| Compound | Space group | System | Theory | Remark | Result | measured |
|---|---|---|---|---|---|---|
| Sn3Se2Te | Cmc21 | - | rev-vdW-DF2 | - | E − E(P-3m1) 134.3 meV atom⁻¹ | - |
| Rb2PdO2 | Immm | - | PBEsol | - | calculated band gap 1.14 eV | - |
| LaZrPt2Ge2 | P-3m1 | - | HSE06 | - | mean density of states in a window of roughly ±0.2 eV centred on EF 0.294 states/eV per atom | - |
| Mn2FePb3 | Cmmm | - | LDA | - | ΔEf 0.36 eV atom⁻¹ | - |
| lithium niobite (LiNbO2) | - | uniaxially strained by -1.2% along [11-20] | r2SCAN | - | calculated band gap 1.75 eV | - |
| Hf6IrCo | I4/mmm | - | BEEF-vdW | - | calculated band gap 0.00 eV | - |
| C18H8B2N4O4 | P-1 | at 3 GPa | r2SCAN+D3(BJ) | doubtful: two programs disagree under rVV10 | electron effective mass m* 2.06 m_e | - |
| MgPd5Sn | P4/mmm | - | PBEsol | - | atomic volume 16.6 Å^3/atom | - |
| YAgCuIn | F-43m | - | LDA | - | atomic volume 18.3 Å^3/atom | - |
| In2ZrI6 | R-3 | - | HSE06 | - | calculated band gap 1.97 eV | - |
| CoNi5 | P2/m | +1.5% biaxial strain in the (100) plane | LAK | - | mean density of states in a window of roughly ±0.2 eV centred on EF 0.719 states/eV per atom; degree of spin polarisation around EF -64.68 %; largest on-site spin moment 1.952 μ_B | - |
| Fe6CoGe | P4/mmm | - | PET-OMat-S (machine-learned potential) | - | lowest q = 0 optical phonon frequency ν_opt (minus sign if imaginary) 125.0 cm^-1 | - |
| Mo2Cu3Ni3 | P-6m2 | +2.4% shear deformation between [0001] and [11-20] | r2SCAN | - | mean density of states in a window of roughly ±0.2 eV centred on EF 1.243 states/eV per atom; strain energy Es 1.580 meV atom⁻¹; shear component of the stress tensor 1.714 GPa | - |
| La5Pb2O12 | C2/m | - | PBEsol | - | calculated band gap 0.00 eV | - |
| CsCl-type CuZr | - | uniaxially strained by +4.5% along [111] | PBEsol | - | lattice parameter a 3.244 Å; density 7.544 g cm⁻³; mean nearest-neighbour distance 2.772 Å; minimum first-shell coordination distance d_min of Cu 2.772 Å; d_max from Cu to its first coordination shell 2.920 Å; average lateral strain -1.496 % | unstrained CuZr (amorphous): density = 7.404 g/cm³; unstrained CuZr (Pm-3m): a = 3.262 Å (experimental value quoted from Pearson's handbook) |
| MnS | P42/mnm | on the lattice of CdS | PBEsol | - | elastic stiffness coefficient c44 16.54 GPa; largest on-site spin moment 4.416 μ_B; νH 0.271; longitudinal acoustic velocity (polycrystalline average) 4.435 km s⁻¹; polycrystalline shear wave velocity 2.487 km s⁻¹; θD from the mean sound velocity 277.6 K | unstrained MnS (Fm-3m): Debye temperature = 299 K (diffraction, divalent-ion scattering factors, X-ray Debye-Waller factors); unstrained MnS (α, Fm-3m): ordered moment = 5 μB (for Mn, 4.2 K) |